First-principles data

Compound & Space group & System & Theory & Result & experiment \\
\hline
NaTl2CrCl6 & P-3m1 & - & r2SCAN+rVV10 & volume 26.6 Å³/atom & - \\
V$_{2}$TcO$_{6}$Cl$_{2}$ & P$\bar{3}$m1 & - & r2SCAN+rVV10 & density 3.42 g/cm³; cohesive energy 5.35 eV/atom & - \\
rock-salt MnN & Fm-3m & double counting: following, kelvin: 600 & PBEsol+DMFT at 600 K, paramagnetic & paramagnet's gap by DMFT 0.0 eV; paramagnet's largest lasting local moment along one axis by DMFT 3.7 μB; largest instantaneous local moment along one axis by DMFT 3.89 μB & - \\
(C12H8Cl)Cl & P-1 & - & r2SCAN+D4 & density 1.53 g/cm³; energy above competing phases 242 meV/atom & - \\
TmAgF$_{4}$ & Pmn2$_{1}$ & - & DFT-r2SCAN & formation energy -3.41 eV/atom & - \\
LiMgNi$_{6}$C$_{2}$ & Fm$\bar{3}$m & - & DFT-PBE & formation energy -0.10 eV/atom & - \\
Y2TaReN6 & C2 & - & DFT-r2SCAN & formation energy -1.20 eV/atom & - \\
Ba$_{2}$SrGa$_{2}$Al$_{2}$ & Immm & - & DFT-r2SCAN & formation energy -0.39 eV/atom & - \\
TlAu$_{4}$I$_{5}$ & Cmm2 & - & r2SCAN+rVV10 & volume 33.1 Å³/atom & - \\
manganese trifluoride (MnF$_{3}$) & I4/mcm & - & r2SCAN+U & density 3.33 g/cm³; states at Fermi level 0.136 per eV per atom & MnF3 (triclinic, distorted rhombohedral, P-1): density = 3.66 g/cm³ (powder, X-ray diffraction) \\
Sr$_{2}$LuTaO$_{6}$ & P2$_{1}$/m & - & DFT-r2SCAN & volume 13.8 Å³/atom & - \\
Ca$_{2}$Pd$_{2}$Ge & Fdd2 & - & DFT-r2SCAN & net magnetic moment 0.00 μB/atom & - \\
BaMgSiS4 & Ama2 & - & r2SCAN+rVV10 & formation energy -1.60 eV/atom & - \\
Mn$_{5}$Co$_{2}$PtAs$_{2}$ & P4$_{2}$/mmc & - & DFT-r2SCAN & density 8.61 g/cm³; cohesive energy 4.09 eV/atom; states at Fermi level 0.22 per eV per atom & - \\
Gd$_{3}$Ir$_{2}$In$_{3}$Bi & P$\bar{6}$ & - & DFT-r2SCAN & shear modulus 42 GPa; Young's modulus 110 GPa & - \\
LiYMo$_{3}$O$_{8}$ & P3m1 & - & r2SCAN+U & density 5.31 g/cm³; energy above competing phases 83 meV/atom & density = 5.72 g/cm³ (powder) \\
LiVF$_{3}$ & R$\bar{3}$c & - & DFT-PBE & formation energy -2.63 eV/atom & - \\
B2SeS2 & Cm & - & DFT-HSE06 & theoretical least direct gap 2.20 eV & - \\
Ca3Ti2O7 & I4/mmm & - & DFT-HSE06 & theoretical least direct gap 3.89 eV; density 3.81 g/cm³; energy above competing phases 58 meV/atom & Ca3Ti2O7 (Cmc21): band gap = 3.94 eV (single crystal, 300 K, optical absorption), density = 3.75 g/cm³ (annealed at 1200 C) \\
RbAgF4 & C2/m & - & DFT-r2SCAN & theoretical band gap 2.43 eV & - \\
ZrGeBr$_{6}$ & R$\bar{3}$ & - & HSE06+D3 & theoretical least direct gap 2.63 eV; density 4.64 g/cm³; energy above competing phases 31 meV/atom & - \\
BaCu$_{2}$S$_{2}$ & I4/mmm & - & r2SCAN+rVV10 & density 5.81 g/cm³; energy above competing phases 8 meV/atom; cohesive energy 4.46 eV/atom & - \\
monazite-type CaSeO4 & P21/c & - & G0W0@r2SCAN, before the exciton & theoretical band gap by G0W0, before the exciton 7.19 eV & - \\
ScRu$_{2}$B$_{3}$ & Cmcm & - & DFT-PBE & formation energy -0.62 eV/atom & - \\